Calculated properties

Tl2TiF6 (P-3m1) / PBEsol / formation energy -2.74 eV per atom
SnGe (F-43m), (110)-oriented surface, H-capped slab of thickness 10.8 Å / PBE+SOC / ionization potential 4.39 eV
MnFe (Pm-3m), (110)-oriented surface, t_film = 5.8 Å / LDA (remark: doubtful) / vacuum work function 5.29 eV
Mo2RuCo (P4/mmm), neutral Ru_Co defect, 32-atom supercell, elemental reference states / PET-OMat-S (machine-learned potential) / E_form 0.00 eV
rutile MgF2 / HSE06@PBE / calculated minimum vertical band gap 9.105 eV; vs expt.: band gap 12.4 eV (reflectance)
Sb4Se3Te3 (P-1) / PBE+D3(BJ) / lattice parameter along the a axis 4.146 Å / b-axis lattice constant 7.134 Å / lattice parameter c 10.17 Å
NiAs-type VP (P63/mmc), (10-10) surface, 10.7 Å film / PBEsol / mean nearest-neighbour distance 2.338 Å / slab thickness between the outermost nuclei 9.855 Å / minimum interatomic distance 2.290 Å
In3P2As (P3m1), (11-20) surface, 4.2 Å film / HSE06@PBE / calculated VBM–CBM gap 2.30 eV
Ba6SiGeO10 (I-42m) / rigid-ion Morse (force field) / G_H 35.45 GPa / modulus of elasticity (Hill average) 89.16 GPa / highest phonon frequency at q = 0 for the cell used in the calculation 892.5 cm^-1 / mixing enthalpy with respect to I4/mcm Ba3GeO5 and I4/mcm Ba3SiO5 2.151 meV per atom / Hill-averaged Poisson ratio 0.258 / v_L (polycrystal) 4.335 km/s
ZrTiSi2 (P2_1/m), (010)-oriented surface, t_film = 7.4 Å / r²SCAN (remark: doubtful: it includes the strain energy of another functional's geometry) / surface energy per unit area 1.88 J m⁻²
Ga5N2As3 (Cm), neutral He interstitial, 30-atom cell, from the pure elements / r²SCAN / E_form 1.16 eV
SnGeSi2O8 (Immm) / MACE-MPA-0+D3(BJ) (machine-learned potential) / G_H 142.0 GPa / modulus of elasticity (Hill average) 357.2 GPa / highest phonon frequency at q = 0 for the cell used in the calculation 895.8 cm^-1 / mixing enthalpy with respect to Cmmm GeSiO4 and Cmmm SnSiO4 25.42 meV per atom / Hill-averaged Poisson ratio 0.258 / v_L (polycrystal) 8.880 km/s
AuCu2AsSe4 (P-42m) / LDA / near-Fermi-level density of states (DOS, window half-width ≈ 0.4 eV) 0.553 states/eV per atom
Mo2TeSSe2, sheet / SevenNet-l3i5 (machine-learned potential) / mixing enthalpy ΔH_mix with respect to MoSSe and MoTeSe in the same 2D structure 15.63 meV per atom
RuNi (C2/m), (100)-oriented surface, t_film = 4.2 Å / LDA / vacuum work function 5.35 eV
NiAs-type CrSe (P63/mmc), (10-10) surface, 6.5 Å film / BLYP (remark: not the ground state) / near-Fermi-level density of states (DOS, window half-width ≈ 0.2 eV) 0.350 states/eV per atom / spin polarisation near the Fermi level 75.88 % / highest spin moment of any atom 4.025 Bohr magnetons